crystal, symmetry, system, method, remark, result, lab value
Ca4PdO6, R-3c, "K substituting for Ca (6-fold site), 1 in 16", SevenNet-l3i5 (machine-learned potential), -, substitution energy E_sub 4.36 eV, -
Sn8Te5S3, Cm, -, HSE06, -, computed Eg 0.80 eV, -
Ti3Ta intermetallic, Imm2, "(100)-oriented surface, d_slab = 8.4 Å", r2SCAN+D3(BJ)-ATM+SOC, -, DOS near EF (about ±0.2 eV) 1.297 states/eV per atom, -
ordered Cs0.2Rb0.8I, Immm, "Te_I center (site 1 of 3), site fraction 1/15", PBEsol, doubtful: two programs disagree under PBEsol, maximum atom-resolved spin moment 0.750 μ_B, -
magnesium indium nitride (Mg2InN), R-3m, "(11-20)-oriented surface, d_slab = 9.6 Å", optB88-vdW, -, DOS near EF (about ±0.2 eV) 0.281 states/eV per atom, -
BNb4Si, P4/mcc, -, PBEsol, -, bulk modulus 218 GPa, -
cesium silver chloride (Cs2AgCl), Cmcm, "(001)-oriented surface, d_slab = 14.6 Å", HISS, doubtful: it includes the strain energy of another functional's geometry, surface energy 0.16 J m⁻², -
iron rhodium selenide (FeRh2Se4), P-1, "Al_Fe center, site fraction 1/4", r2SCAN, -, cell length a 3.729 Å; lattice parameter b 6.504 Å; c-axis length 6.626 Å; average of the 8 shortest interatomic distances from the doping site 2.628 Å; change in cell volume per atom -0.231 %, -
ordered Cd0.5Hg0.5S, Fdd2, -, TASK, -, computed Eg 1.38 eV, -
magnesium cadmium mercury telluride (Mg2CdHgTe4), I-4, "Bi_Te center, site fraction 1/16", PBEsol, -, substitution energy E_sub 1.97 eV, -
Sc4Rh5In, P4/mmm, "(110) surface, 9.1 Å film", vdW-DF, -, work function 3.71 eV, -
alpha-rubidium azide, -, -, HSE06, -, G_VRH 9.82 GPa; aggregate Young's modulus Y (VRH) 24.94 GPa; elastic constant C11 34.72 GPa; elastic constant C12 13.30 GPa; elastic constant C13 9.66 GPa; elastic constant C33 29.15 GPa, -
lanthanum ruthenium iron phosphide (LaRuFeP2), I-4m2, "(100)-oriented surface, d_slab = 9.8 Å", LDA, -, work function 4.44 eV, -
niobium tungsten molybdenum selenide (NbWMo2Se8), Cm, "H_i× center, 24-atom simulation cell, with respect to the elemental phases", rVV10, -, defect formation enthalpy ΔHf 0.60 eV, -
GeS2, Fdd2, "V substituting for Ge (site 1 of 2), 1 in 12", PBEsol, -, net spin magnetisation per cell 1 μ_B; maximum atom-resolved spin moment 0.782 μ_B, -
monoclinic scandium oxyfluoride, -, "(010)-oriented surface, d_slab = 5.1 Å", r2SCAN, -, surface energy 2.20 J m⁻², -
magnesium cadmium mercury telluride (MgCd2HgTe4), I-4, -, SCAN+rVV10, -, hole effective mass (harmonic mean over directions) 0.193 m_0, -
lanthanum palladium zinc germanide (LaPdZnGe2), I-4m2, "(100)-oriented surface, d_slab = 8.4 Å", HSE06, doubtful: it includes the strain energy of another functional's geometry, surface energy 1.29 J m⁻², -
NNbO2Sr, P4mm, "La_Sr center, site fraction 1/8", HSE06, doubtful: it includes the strain energy of another functional's geometry, substitution energy E_sub -0.59 eV, -
cubic barium calcium tungstate, -, "(110)-oriented surface, d_slab = 8.9 Å", HSE06, -, computed Eg 3.75 eV, "bulk Ba2CaWO6 (I4/m): optical gap 3.6 eV (at room temperature, from the onset of optical absorption)"
ordered Mg0.8Zn0.2In, P4/mmm, "(110)-oriented surface, d_slab = 8.9 Å", PBEsol, -, work function 4.01 eV, -
ScPdIn2 intermetallic, -, "(001) slab, ~11 Å thick, indexed on the ordered crystal's axes", r2SCAN, -, work function 4.06 eV, -
ClSbSe, P21/m, -, r2SCAN+D3(BJ), doubtful: it relaxed to a cell whose proportions differ from the given one's by over 8%, volume per atom 28.4 A^3/atom, -
CsVSSe2, P-1, "(010) surface, 13.1 Å film", r2SCAN, -, electron affinity χ 2.85 eV, -